Simulation summary

Task: estimate the DFT-r2SCAN result for YWO4 [Cmmm].
Answer: volume 13.0 Å³ per atom

Q: What does TM give for HfAg2 [P4/nmm]?
A: The volume is 18.4 Å³ per atom.

Task: estimate the BEEF-vdW result for Ag2InZn [Cmmm].
Answer: energy of formation 0.05 eV per atom

Task: estimate the WC result for K2CdSiTe4 [I-42m] (+3.6% shear strain between [110] and [001]).
Answer: energy relative to the unstrained cell 1.049 meV/atom and shear stress 0.299 GPa

Q: What does DFT-r2SCAN give for SbGaO2S [P4mm]?
A: The energy of formation is -1.29 eV per atom.

Q: What does DFT-r2SCAN give for InNa3P2 [Ibam]?
A: The volume is 24.7 Å³ per atom.
Measurements on InNa3P2 (P21/c) find a volume of 22.15 Å³/atom (diffraction).

Q: What does DFT-PBEsol give for LaCu5F8 [I-4m2] (remark: doubtful)?
A: The mean electronic relative permittivity is 3.760 and the long-wavelength refractive index (mean over directions) is 1.939.

Q: What does DFT-PBEsol give for Ge7Si3 [Imm2]?
A: The lowest optical phonon at the zone centre (negative if imaginary) is 64.15 cm⁻¹.

Task: estimate the DFT-r2SCAN result for YNi4Si [Cmmm].
Answer: volume 13.3 Å³ per atom

Q: What does WC give for CsH4TlZn [I4mm]?
A: The energy of formation is 0.03 eV per atom.

Task: estimate the MACE-MPA-0 (machine-learned potential) result for AuLiLu2O2Te2 [P-4m2].
Answer: energy of formation -2.05 eV per atom

Q: What does DD-PBE0 give for GaN5Sc4 [Immm]?
A: The computed smallest direct gap is 1.563 eV.

Task: estimate the PET-OMAD-S (machine-learned potential) result for 3R-silver aluminate ([1-100] axis strained by -2.25%, remaining dimensions unchanged).
Answer: energy relative to the unstrained cell 5.499 meV/atom and uniaxial stress, positive in tension -7.244 GPa

Q: What does DFT-PBEsol give for Bi2In5PSb2 [R3m]?
A: The elastic constant C44 is 15.88 GPa, the Poisson's ratio (Hill average) is 0.319, the longitudinal speed of sound in a polycrystal is 3.240 km/s, the transverse speed of sound in a polycrystal is 1.672 km/s and the elastic Debye temperature is 172.2 K.

Task: estimate the DFT-PBEsol result for CaMg5La4 [P2/m].
Answer: density of states within about 0.4 eV of the Fermi level 0.963 states/eV per atom and highest zone-centre vibration of the computed cell 216.2 cm⁻¹

Task: estimate the MACE-MPA-0 (machine-learned potential) result for CaPb2SnTe4 [P4/mmm] (-2.4% biaxial strain in the (001) plane).
Answer: energy relative to the unstrained cell 13.16 meV/atom and mean in-plane stress, positive in tension -2.733 GPa

Task: estimate the DFT-HSE06 result for Ba3NbO9Sn2 [P-3m1].
Answer: lowest optical phonon at the zone centre (negative if imaginary) -76.90 cm⁻¹

Q: What does SevenNet-0 (machine-learned potential) give for BaPt2Zn2 [I4/mmm]?
A: The elastic constant C44 is 27.81 GPa, the Poisson's ratio (Hill average) is 0.389, the longitudinal speed of sound in a polycrystal is 3.277 km/s, the transverse speed of sound in a polycrystal is 1.398 km/s and the elastic Debye temperature is 169.6 K.

Task: estimate the DFT-PBEsol result for CaCdAsH [P63mc] (+1.5% uniaxial strain along [11-20]) (remark: doubtful).
Answer: mean electronic relative permittivity 9.722 and long-wavelength refractive index (mean over directions) 3.118

Q: What does DFT-PBEsol give for CdAs2 (cadmium diarsenide) [Pna2_1]?
A: The lowest optical phonon at the zone centre (negative if imaginary) is 39.48 cm⁻¹, the mean lattice thermal conductivity at 300 K is 4.357 W/(m K) and the mean lattice thermal conductivity at 300 K with a single isotope of each element is 4.387 W/(m K).

Task: estimate the DFT-r2SCAN result for Sc6NiRu2Ir3 [C2/m] (+2% uniaxial strain along [010]).
Answer: computed band gap 0.00 eV

Task: estimate the DFT-HSE06 result for AgAuSn2 [P4/mmm] (lattice fixed to that of AgInSn2) (remark: without LO-TO splitting).
Answer: top optical phonon 74 cm⁻¹

Q: What does HISS give for As2CsMg4P [P4/mmm] (at p = 1.5 GPa)?
A: The volume is 25.1 Å³ per atom.

Q: What does DFT-PBEsol give for Sc2TiN [Immm]?
A: The transverse speed of sound in a polycrystal is 3.686 km/s and the elastic Debye temperature is 480.9 K.

Q: What does DFT-PBEsol give for AlPd2Ta [P4/mmm]?
A: The volume is 14.9 Å³ per atom.

Task: estimate the DFT-PBEsol result for Mg7Ga [Fm-3m].
Answer: resistivity at 300 K 7.0 μΩ cm

Q: What does DFT-HSE06 give for CdPb3STe3 [Amm2]?
A: The computed smallest direct gap is 1.126 eV.

Task: estimate the DFT-HSE06 result for AgMg4Sc4Zn [Cmmm].
Answer: bulk modulus 56 GPa

Task: estimate the optB86b-vdW result for Hf2MgRh [P4mm] (at p = 6 GPa).
Answer: volume 17.9 Å³ per atom

Q: What does PBEsol+D3(BJ) give for Ga2AlNP2 [I-4m2] (+3% uniaxial strain along [001])?
A: The volume is 16.7 Å³ per atom.

Q: What does DFT-PBEsol give for Au2CuFrSe2 [C2/m] (+1% uniaxial deformation along [010]) (remark: doubtful)?
A: The mean electronic relative permittivity is 6.419 and the long-wavelength refractive index (mean over directions) is 2.534.

Q: What does r²SCAN+D3(BJ)-ATM give for CsRbMg2Cl6 [Fm-3m]?
A: The mean electronic relative permittivity is 2.802, the long-wavelength refractive index (mean over directions) is 1.674 and the birefringence (extraordinary less ordinary index) is 0.000.